{"compound": "Cd2ZnMg2O5", "space_group": "Imm2", "method": "GGA-PBEsol", "remark": "doubtful", "average electronic part of the relative permittivity": 4.960, "isotropically averaged refractive index n(λ → ∞)": 2.227}
{"compound": "PbRbI3", "space_group": "Pnma", "method": "GGA-PBEsol", "average electronic part of the relative permittivity": 5.109, "isotropically averaged refractive index n(λ → ∞)": 2.260, "experiment": "PbRbI3 (Pnma): electronic permittivity 4.82 (film, refractive index from interference)"}
{"compound": "Mg4SrAsP7", "space_group": "P1", "method": "GGA-PBEsol", "remark": "doubtful", "average electronic part of the relative permittivity": 12.76, "isotropically averaged refractive index n(λ → ∞)": 3.572}
{"compound": "orthorhombic BaSi2", "space_group": "Pnma", "system": "-0.8% biaxial strain in the (010) plane", "method": "GGA-PBEsol", "remark": "doubtful", "average electronic part of the relative permittivity": 14.58, "isotropically averaged refractive index n(λ → ∞)": 3.818}
{"compound": "HgCdZnMgSe4", "space_group": "I-4", "method": "r²SCAN", "remark": "doubtful", "average electronic part of the relative permittivity": 6.598, "isotropically averaged refractive index n(λ → ∞)": 2.569}
{"compound": "ZnCd2Te3", "space_group": "Cmc2_1", "method": "GGA-PBEsol", "remark": "doubtful", "average electronic part of the relative permittivity": 8.735, "κl,avg (300 K) [W m⁻¹ K⁻¹]": 3.738, "orientation-averaged phonon thermal conductivity at 300 K for isotopically pure material [W m⁻¹ K⁻¹]": 3.787, "isotropically averaged refractive index n(λ → ∞)": 2.955}
{"compound": "Lu3InO4F4", "space_group": "P1", "method": "r²SCAN", "average electronic part of the relative permittivity": 3.219, "isotropically averaged refractive index n(λ → ∞)": 1.794}
{"compound": "KH2I", "space_group": "Pmmn", "method": "EV93", "average electronic part of the relative permittivity": 2.197, "isotropically averaged refractive index n(λ → ∞)": 1.482}
{"compound": "TiK3NaS4", "space_group": "P-43m", "system": "lattice fixed to that of NaAg3TiS4", "method": "GGA-PBEsol", "remark": "doubtful", "average electronic part of the relative permittivity": 4.528, "isotropically averaged refractive index n(λ → ∞)": 2.128}
{"compound": "GaAlCuS3Br", "space_group": "Cm", "system": "[001], [010] shear strain component = +4.5%", "method": "r²SCAN+D3(BJ)", "average electronic part of the relative permittivity": 5.385, "isotropically averaged refractive index n(λ → ∞)": 2.321}
{"compound": "LaRhF6", "space_group": "R-3", "method": "N12", "average electronic part of the relative permittivity": 2.687, "isotropically averaged refractive index n(λ → ∞)": 1.639}
{"compound": "ZrCaF6", "space_group": "Cmme", "method": "GGA-PBEsol", "average electronic part of the relative permittivity": 2.573, "isotropically averaged refractive index n(λ → ∞)": 1.604}
{"compound": "HgMg3SSe3", "space_group": "Amm2", "method": "GGA-PBEsol", "remark": "doubtful", "average electronic part of the relative permittivity": 5.897, "isotropically averaged refractive index n(λ → ∞)": 2.429}
{"compound": "SrMoSe4", "space_group": "I41/a", "method": "r²SCAN", "remark": "doubtful", "average electronic part of the relative permittivity": 7.875, "isotropically averaged refractive index n(λ → ∞)": 2.806}
{"compound": "CuCsFr3Br3", "space_group": "Amm2", "method": "r²SCAN", "average electronic part of the relative permittivity": 2.930, "isotropically averaged refractive index n(λ → ∞)": 1.712}
{"compound": "AgBaIBr2", "space_group": "C2/m", "method": "GGA-PBEsol", "average electronic part of the relative permittivity": 4.218, "isotropically averaged refractive index n(λ → ∞)": 2.054}
{"compound": "TaCoSi", "space_group": "F-43m", "method": "EV93", "average electronic part of the relative permittivity": 19.21, "isotropically averaged refractive index n(λ → ∞)": 4.383, "ne − no": 0.000}
{"compound": "BeS", "space_group": "F-43m", "system": "lattice fixed to that of BeSe", "method": "HLE16", "average electronic part of the relative permittivity": 4.274, "isotropically averaged refractive index n(λ → ∞)": 2.067, "ne − no": 0.000}
{"compound": "VNbCa3O8", "space_group": "Cm", "method": "r²SCAN+D3(BJ)", "average electronic part of the relative permittivity": 3.573, "isotropically averaged refractive index n(λ → ∞)": 1.890}
{"compound": "TiSiC2", "space_group": "P3m1", "method": "N12", "remark": "doubtful", "average electronic part of the relative permittivity": 14.71, "isotropically averaged refractive index n(λ → ∞)": 3.835}
{"compound": "Rb4AuBr3", "space_group": "Cmmm", "method": "GGA-PBEsol", "average electronic part of the relative permittivity": 2.862, "isotropically averaged refractive index n(λ → ∞)": 1.692}
{"compound": "GaInS2", "space_group": "P2_1/m", "method": "r²SCAN", "average electronic part of the relative permittivity": 6.520, "isotropically averaged refractive index n(λ → ∞)": 2.554}
{"compound": "Ti3SnO8", "space_group": "Immm", "method": "GGA-PBEsol", "average electronic part of the relative permittivity": 6.817, "isotropically averaged refractive index n(λ → ∞)": 2.611}
{"compound": "Zn3CdSeTeS2", "space_group": "Amm2", "method": "GGA-PBEsol", "remark": "doubtful", "average electronic part of the relative permittivity": 7.368, "isotropically averaged refractive index n(λ → ∞)": 2.714}
{"compound": "ZnMgGe2P4", "space_group": "I-4", "system": "lattice fixed to that of MgCdGe2P4", "method": "GGA-PBEsol", "remark": "doubtful", "average electronic part of the relative permittivity": 11.65, "isotropically averaged refractive index n(λ → ∞)": 3.413}
{"compound": "Zn2CdMgS4", "space_group": "I-42m", "method": "r²SCAN+D3(BJ)", "average electronic part of the relative permittivity": 4.973, "isotropically averaged refractive index n(λ → ∞)": 2.230, "ne − no": -0.005}
{"compound": "Rb2PdCl2FBr", "space_group": "Amm2", "method": "GGA-PBEsol", "average electronic part of the relative permittivity": 2.834, "isotropically averaged refractive index n(λ → ∞)": 1.683}
{"compound": "BeMg3H4F4", "space_group": "C2", "method": "r²SCAN", "average electronic part of the relative permittivity": 1.779, "isotropically averaged refractive index n(λ → ∞)": 1.334}
{"compound": "RbCsGeBr4", "space_group": "I4mm", "system": "+2% (110) biaxial strain, out-of-plane dimension fixed", "method": "GGA-PBEsol", "remark": "doubtful", "average electronic part of the relative permittivity": 5.005, "isotropically averaged refractive index n(λ → ∞)": 2.237}
{"compound": "BeZnCd4Se6", "space_group": "Cm", "method": "GGA-PBEsol", "remark": "doubtful", "average electronic part of the relative permittivity": 7.332, "isotropically averaged refractive index n(λ → ∞)": 2.708}
{"compound": "PbInScI6", "space_group": "P312", "method": "GGA-PBEsol", "average electronic part of the relative permittivity": 6.210, "isotropically averaged refractive index n(λ → ∞)": 2.492}
{"compound": "Sc2Rb2F4Br3Cl", "space_group": "I4mm", "method": "GGA-PBEsol", "average electronic part of the relative permittivity": 2.986, "isotropically averaged refractive index n(λ → ∞)": 1.728, "ne − no": 0.194}